Simulation summary

| Crystal | Symmetry | Method | Result | expt. |
|---|---|---|---|---|
| ZnPtMn | Pnma | r2SCAN meta-GGA | magnetic moment per atom 0.00 μB/atom | - |
| Al2BeSiN4 | Pc | HSE06 hybrid DFT | calculated minimum direct energy gap 6.51 eV | - |
| V2AsCl | R-3m | HSE06 hybrid DFT | calculated minimum direct energy gap 2.42 eV | - |
| Li2TeO4 | P4122 | r2SCAN meta-GGA | mass per unit volume 4.51 g/cm^3; E_compound − E_competing phases -51 meV atom⁻¹; atomization energy per atom 4.08 eV atom⁻¹ | density = 4.48 g/cm³ (tetragonal, distorted inverse spinel, measured density) |
| MnMgSi2O6 | C2/c | r²SCAN+U | mass per unit volume 3.52 g/cm^3; E_compound − E_competing phases -9 meV atom⁻¹ | MnMgSi2O6 (kanoite, P21/c): density = 3.6 g/cm³ (calculated from X-ray cell, natural Mn1.02Mg0.88Fe0.10) |
| Lu3CsO5 | Pmmm | r²SCAN+rVV10 | mass per unit volume 8.27 g/cm^3; E_compound − E_competing phases 72 meV atom⁻¹; atomization energy per atom 6.61 eV atom⁻¹ | - |
| BiLuO4 | P-1 | r2SCAN meta-GGA | bulk modulus K 112 GPa | - |
| CmF3 | P63/mmc | r2SCAN meta-GGA | modulus of rigidity 25 GPa; elastic modulus (E) 70 GPa | - |
| KPdO5P | C2/m | r²SCAN+rVV10 | volume 14.5 Å^3/atom | - |
| CaO | Pm-3m | r²SCAN+rVV10 | formation energy -2.82 eV atom⁻¹ | CaO (Fm-3m): formation enthalpy = -635 kJ/mol, or -3.29 eV/atom (298 K, Kubaschewski thermochemical tables) |
| PI3Cl6 | P1 | r²SCAN+D4 | formation energy -0.51 eV atom⁻¹ | - |
| monoclinic YLiO2 | - | r2SCAN meta-GGA | magnetic moment per atom 0.00 μB/atom | - |